First-principles data

[evGW0@PBEsol] MgK2C2O6 [R-3m, no. 166]: calculated bandgap = 7.70 eV
[r²SCAN] ordered Si0.5Ge0.5O2 [Cc, no. 9], (001) biaxial strain, ε = +1.6%: lowest q = 0 optical phonon frequency ν_opt (minus sign if imaginary) = 32.11 cm^-1, mean clamped-ion dielectric constant = 2.314, orientationally averaged refractive index in the long-wavelength limit = 1.521
[mBJ] Al6As5Sb [C222, no. 21]: hole effective mass (harmonic mean over directions) = 0.295 m_e
[AM05] MnSrGe [P4/nmm, no. 129], [001] axis strained uniaxially by +1%: density of states within about 0.2 eV of the Fermi energy = 0.644 states/eV per atom, spin polarization near the Fermi level = -33.98 %, maximum local spin moment = 2.249 μB [measured: unstrained MnSrGe (P4/nmm): ordered moment = 3.29 μB (for Mn, at a low temperature, by neutron diffraction)]
[r²SCAN] Cu8Rh [I4/mmm, no. 139] (remark: without LO-TO splitting): highest phonon wavenumber at q = 0 (without LO–TO splitting) = 240 cm^-1
[r²SCAN] AlCoMn2 [F-43m, no. 216], (110) biaxial strain, ε = +3% (remark: doubtful: the run may have ended in a false, metastable or unconverged electronic or spin state; without LO-TO splitting): highest phonon wavenumber at q = 0 (without LO–TO splitting) = 340 cm^-1
[PBEsol] PdZrSi [F-43m, no. 216]: average volume per atom = 18.3 Å3/atom
[HSE06] MgCd3S4 [P3m1], +1.5% uniaxial strain along [0001]: calculated bandgap = 2.47 eV
[rev-vdW-DF2] Al4CuRu [P4/mcc, no. 124]: average volume per atom = 15.7 Å3/atom
[LDA] Y2SiTe [P4/mmm]: B0 = 77 GPa
[HSE06] Pb2AgLiCl6 [R3, no. 146]: calculated lowest direct bandgap = 4.725 eV
[PBEsol] In3Al3As3N2Sb [Cm]: E_form = -0.22 eV per atom
[LDA] Na3SH [Pm-3m, no. 221]: E_form = -0.84 eV per atom
[DSH] Zn6Se2Te3S [P1]: calculated bandgap = 2.44 eV
[HSE06] NbTi5C3N3 [P3m1, no. 156]: density of states within about 0.4 eV of the Fermi energy = 0.268 states/eV per atom
[OFR2] CuIr7 [Fm-3m, no. 225]: average volume per atom = 13.9 Å3/atom